Task: estimate the r2SCAN+rVV10 result for FeHf4I4 (Ibam).
Answer: V/N 29.8 Å³ per atom

Task: estimate the r2SCAN+rVV10 result for BiCsBr6 (R-3).
Answer: V/N 34.4 Å³ per atom

Q: What does r2SCAN+rVV10 give for Bi2PdK2 (Cmcm)?
A: The V/N is 32.1 Å³ per atom.

Q: What does PBE give for MgSc (P-6m2)?
A: The V/N is 24.1 Å³ per atom.

Task: estimate the r2SCAN+rVV10 result for BiEuO4 (Fddd).
Answer: V/N 13.1 Å³ per atom

Task: estimate the PBE result for CoFeSb4 (C2/m).
Answer: V/N 20.5 Å³ per atom

Q: What does r2SCAN+U give for Cd2Ni3O5 (R-3m)?
A: The V/N is 10.6 Å³ per atom.

Q: What does r2SCAN+rVV10 give for Li2Mn(OH)6 (R3)?
A: The V/N is 6.9 Å³ per atom.

Task: estimate the r2SCAN+rVV10 result for TiHCl (R-3m).
Answer: V/N 13.0 Å³ per atom

Task: estimate the r2SCAN+rVV10 result for BiBa2Te (P6_3/mmc).
Answer: V/N 44.1 Å³ per atom

Task: estimate the HSE06 result for Rb2HgF4 (I4/mmm).
Answer: V/N 21.1 Å³ per atom

Q: What does r2SCAN+rVV10 give for FrCaI3 (P63/mmc)?
A: The V/N is 45.3 Å³ per atom.

Experimentally, Be2CsF5 (P4132) has a volume of 15.62 Å³/atom (diffraction).
Q: What does PBE give for Be2CsF5 (P31m)?
A: The V/N is 16.3 Å³ per atom.

Task: estimate the r2SCAN result for CsLuO2 (R-3m).
Answer: V/N 17.8 Å³ per atom

Q: What does r2SCAN give for Ni3RhO6 (R3)?
A: The V/N is 9.4 Å³ per atom.

Q: What does r2SCAN give for CoYC2 (Cc)?
A: The V/N is 12.0 Å³ per atom.